Simulation summary

Formula, Space group, Case, measured, Functional, Remark, Result
ordered Hf0.5Zr0.5Se2, C2/m, "two-dimensional structure, 2 layers thick", -, PBE, -, ionization potential 5.46 eV
SnGe4SiN8, C2/m, "Ga substituting for Ge (4-fold site), 1 in 8", -, PBEsol, -, lattice constant a 10.17 Å; lattice constant b 5.851 Å; lattice constant c 5.904 Å; mean distance from the doped site to its 4 nearest neighbours 1.959 Å; change in volume per atom 0.622 %
Ir2PdNiGe4, Pm, -, -, PBEsol, -, density 11.62 g/cm³; mean distance to the nearest neighbour 2.428 Å; lattice constant a 5.489 Å; lattice constant b 3.588 Å; lattice constant c 6.095 Å; β of the conventional cell 90.30 °
ordered Hf0.8Ti0.2Se2, C2/m, "Bi-for-Hf substitution (site 2 of 2), dopant: Bi, 25%", -, r2SCAN, -, density of states within about 0.4 eV of the Fermi level 0.220 states/eV per atom
SiTe2 (110) surface, I-42d, film 20.0 angstroms in thickness, -, PBE0@PBE, -, electron affinity 4.00 eV
Sc2AlN3, I4/mmm, "(110) surface, 8.8 Å film", -, MACE-MPA-0 (machine-learned potential), -, surface energy 1.00 J/m²
LiMnAs (100) surface, P4/nmm, film 3.8 angstroms in thickness, -, PBEsol, not the ground state, surface energy 0.90 J/m²
chalcopyrite AgGaS2, -, "neutral vacancy on the Ag sublattice, 32 atoms/cell", -, LAK, -, largest spin moment on one atom 0.053 μB
V2MoRu (110) surface, Fm-3m, film 6.4 angstroms in thickness, -, PBEsol, -, density of states within about 0.2 eV of the Fermi level 0.827 states/eV per atom
Ni3Sn2Sb2 (001) surface, C2/m, film 5.1 angstroms in thickness, -, r2SCAN, doubtful: it includes the strain energy of another functional's geometry, surface energy 0.66 J/m²
bcc Fe (111) surface, -, film 4.9 angstroms in thickness, Fe (Im-3m): mean surface energy 1.95 J/m², PET-OMat-S (machine-learned potential), -, surface energy 2.76 J/m²
ordered Ga0.8Al0.2As (100) surface, I-4, film 13.6 angstroms in thickness, -, PBE, -, mean distance to the nearest neighbour 2.511 Å; distance between the film's outermost nuclei 13.52 Å; shortest distance between two atoms 2.460 Å
MoSeS, P-3m1, "neutral native S interstitial, 36-atom simulation cell, with respect to the elemental phases", -, LDA, doubtful: it includes the strain energy of another functional's geometry, defect formation energy 0.64 eV
AgCuF4 (001) surface, P21/c, film 8.6 angstroms in thickness, -, LDA, doubtful: it includes the strain energy of another functional's geometry, surface energy 0.31 J/m²
NbMoCN, P3m1, -, -, PBEsol, -, density of states within about 0.4 eV of the Fermi level 0.365 states/eV per atom
Sn2GeC, P-4m2, -, -, SevenNet-l3i5 (machine-learned potential), -, volume 22.3 Å³ per atom
HfTi2SnO8, Imm2, -, -, r2SCAN, -, hole mass (harmonic mean over directions) 1.889 m_e; energy of mixing from HfTi3O8 and HfSn3O8 in the Immm structure 16.02 meV/atom
SrZrO3 (001) surface, Pnma, film 5.8 angstroms in thickness, -, HSE06@PBE, -, ionization potential 6.55 eV
Pt2Mo-type VNi2, Immm, "(010) surface, 8.9 Å film", -, PBEsol, -, density of states within about 0.2 eV of the Fermi level 1.314 states/eV per atom
ordered SnS1.5Te0.25Se0.25, R3m, -, -, PBEsol, -, energy of formation -0.37 eV per atom
Pb9Cd3Se4S2Te6, C2/m, -, -, r2SCAN, doubtful, mean electron mass 0.20 electron masses
PdNiGe2 (110) surface, Pmm2, film 7.3 angstroms in thickness, -, r2SCAN, doubtful, density of states within about 0.2 eV of the Fermi level 0.427 states/eV per atom
ordered W0.5Mo0.5Se2, P-6m2, -, -, PBE+D3(BJ), -, lattice constant a 3.279 Å; lattice constant c 12.76 Å; density 8.324 g/cm³; mean distance to the nearest neighbour 2.532 Å; mean distance from Se to its 3 nearest neighbours 2.532 Å
PtInGa, F-43m, -, -, PBE, -, density of states within about 0.4 eV of the Fermi level 0.455 states/eV per atom
rock-salt HfN, Fm-3m, "(001) surface, 11.3 Å film", -, PBEsol, doubtful: it includes the strain energy of another functional's geometry, surface energy 1.81 J/m²
Hf5SiN8, F-43m, "Al-for-Hf substitution (6-fold site), dopant: Al, 20%", -, SCAN, -, theoretical widest gap near the Fermi level 1.683 eV; theoretical gap between filled and empty levels 0.000 eV
Pd (111) surface, Fm-3m, film 13.4 angstroms in thickness, work function 5.9 eV ((111) face), r²SCAN+SOC, -, work function 5.24 eV
AgCuSn (001) surface, I4/mmm, film 12.8 angstroms in thickness, -, PBE, -, mean distance to the nearest neighbour 2.738 Å; distance between the film's outermost nuclei 10.16 Å; shortest distance between two atoms 2.699 Å
ordered W0.5Mo0.5SeTe, P3m1, "neutral Mo antisite on the Te site (next to 3 W), 24 atoms/cell", -, PBE, -, theoretical gap between filled and empty levels 0.000 eV
FeSe (10-10) surface, P63mc, film 6.8 angstroms in thickness, -, PBE, not the ground state, density of states within about 0.2 eV of the Fermi level 1.014 states/eV per atom; spin polarisation near the Fermi level -26.29 %; largest spin moment on one atom 1.710 μB
InNa3O2, Pmmm, "Pb substituting for In, 1 in 4", -, SCAN, -, density of states within about 0.4 eV of the Fermi level 0.229 states/eV per atom
ordered W0.25Mo0.75SSe, P3m1, "neutral vacancy on the S sublattice (site 3 of 4), 36-atom simulation cell, with respect to the elemental phases", -, PBE+D3(BJ), -, defect formation energy 3.41 eV